With PBE0, we obtain for rutile-type SiO2 a calculated electronic band gap of 8.02 eV. Experimentally, SiO2 (P42/mnm) has an optical gap of 8.75 eV (single crystal, 290 K, optical absorption threshold).
With LDA, we obtain for WMo3 in P4/mmm an average band velocity magnitude at E_F of 4.894 10⁵ m/s.
Calculations on SrPt2 in Fd-3m with PBEsol yield a ρ(300 K) of 27.2 uOhm cm.
With WC, we obtain for Li2AuGe in F-43m an electronic density of states near the Fermi level (within about 0.2 eV) of 0.255 states/eV per atom and an average band velocity magnitude at E_F of 9.820 10⁵ m/s.
With PBE, we obtain for CaCd2As2 in P-3m1 a calculated electronic band gap of 0.21 eV.
With PET-OMAD-S (machine-learned potential), we obtain for Na4H3Cl in Pm-3m a transverse elastic wave velocity in the polycrystal of 3.249 km/s and a Θ_D (elastic) of 413.1 K.
With RPBE, we obtain for RuCu2Al in P-3m1 a formation energy from the elements of 0.09 eV/atom.
Calculations on NbIr3 in Pm-3m with PET-OMAD-S (machine-learned potential) yield an isotropic Poisson ratio (VRH) of 0.240, a polycrystalline P-wave velocity of 5.428 km/s, a transverse elastic wave velocity in the polycrystal of 3.174 km/s and a Θ_D (elastic) of 428.3 K.